DFT results

When AlTaO4 (P2/c) is calculated with TASK, the calculated VBM–CBM gap is 4.86 eV.
We ran HSE06 on Mg<sub>2</sub>Sr<sub>4</sub>Sb<sub>3</sub>As (Cm) and found that its calculated VBM–CBM gap is 1.48 eV.
We ran HSE06+D3(BJ) on SnPt3S6Se2 (P3m1) and found that its calculated VBM–CBM gap is 0.55 eV.
When HfSiC<sub>2</sub> (Pmc2<sub>1</sub>) (-2.4% biaxial strain in the (001) plane) is calculated with AM05 (remark: doubtful: the gap is so narrow that the bands may be crossed or inverted), the calculated VBM–CBM gap is 0.07 eV.
When CdBe<sub>5</sub>Te<sub>6</sub> (P31m) is calculated with HSE06, the calculated VBM–CBM gap is 2.78 eV.
We ran HISS on AgFeSb (P4/nmm) and found that its calculated VBM–CBM gap is 0.00 eV.
When Al<sub>3</sub>Ga<sub>2</sub>InAs<sub>4</sub>Sb<sub>2</sub> (Cm) (+3% uniaxial strain along [100]) is calculated with r²SCAN, the calculated VBM–CBM gap is 0.41 eV.
We ran r²SCAN on In<sub>2</sub>CaBaAsP (C2/m) (on the lattice of BaCaAg2AsP) and found that its calculated VBM–CBM gap is 0.00 eV.
When AlGa<sub>2</sub>BSb<sub>4</sub> (P-42m) is calculated with WC, the calculated VBM–CBM gap is 0.00 eV.
When AlK<sub>2</sub>LiCl<sub>6</sub> (Fm-3m) is calculated with r²SCAN, the calculated VBM–CBM gap is 4.93 eV.
When InGa2PSb2 (P3m1) is calculated with HSE06, the calculated VBM–CBM gap is 0.00 eV.
We ran DD-r²SCANH on CdCu<sub>2</sub>SiS<sub>2</sub>Te<sub>2</sub> (C2) (+1% uniaxial strain along [001]) and found that its calculated VBM–CBM gap is 1.70 eV.
When damiaoite (In<sub>2</sub>Pt) (+2.4% biaxial strain in the (111) plane, other dimensions held) is calculated with r²SCAN-L, the calculated VBM–CBM gap is 0.00 eV.
We ran r²SCAN0 on chalcopyrite AlCuTe<sub>2</sub> and found that its calculated VBM–CBM gap is 3.19 eV. Experiment gives it a band gap of 2.06 eV.
We ran GW (G₀W₀@HSE06) on In<sub>5</sub>PAs<sub>4</sub> (I-4) and found that its calculated VBM–CBM gap is 0.59 eV.
When tetragonal K4OBrI (I4mm) is calculated with HSE06, the calculated VBM–CBM gap is 2.34 eV.
We ran LDA on zinc blende MgSe (-2.4% biaxial strain in the (111) plane) and found that its calculated VBM–CBM gap is 2.40 eV. When unstrained MgSe (zincblende, F-43m) is measured, the band gap is 4.0 eV.
We ran HSE06 on Mg<sub>2</sub>AsH (R-3m) (on the lattice of Mg2PH) and found that its calculated VBM–CBM gap is 2.25 eV.
When chalcopyrite AlAgSe<sub>2</sub> (I-42d) (+1% uniaxial strain along [001]) is calculated with WC, the calculated VBM–CBM gap is 1.06 eV. Experimentally, unstrained AlAgSe2 (I-42d) has a band gap of 2.55 eV.
We ran HSEsol on Pd<sub>5</sub>CuTi<sub>2</sub> (I4/mmm) (-1.2% biaxial strain in the (001) plane) and found that its calculated VBM–CBM gap is 0.00 eV.
We ran HSE03 on AgCNS (Cm) and found that its calculated VBM–CBM gap is 3.16 eV. Measurements on AgCNS (C2/c) find a band gap of 3.4 eV (powder, nanostructure, diffuse reflectance).
We ran HSE06 on B19 PtTi (+4.5% uniaxial strain along [001], other dimensions held) and found that its calculated VBM–CBM gap is 0.00 eV.
When PtRhMo<sub>2</sub> (Pmmm) is calculated with HSE06, the calculated VBM–CBM gap is 0.00 eV.
When SnSe<sub>2</sub>O<sub>6</sub> (P2<sub>1</sub>/c) is calculated with SCAN+rVV10, the calculated VBM–CBM gap is 4.02 eV.